Calculated properties

DFT (PBE) run on (001)-oriented scheelite-type zirconium germanate surface, 10.5 Å film finished: computed band gap = 3.88 eV
DFT (PBEsol) run on NaHfGa8 (C2/m), (010) surface, 6.7 Å film finished: computed band gap = 0.00 eV
DFT (r2SCAN) run on rhombohedral ordered GaTe0.5Se0.5 (R3m, no. 160), 2D sheet, 3 layers finished: computed band gap = 0.96 eV; vs expt.: GaTe0.5Se0.5 (alloy, monoclinic, C2/m): band gap = 1.8 eV (nanostructure, photoluminescence)
WC+SOC run on cubic CsScCl3 (cesium scandium chloride) (Pm-3m, no. 221) finished: computed band gap = 0.00 eV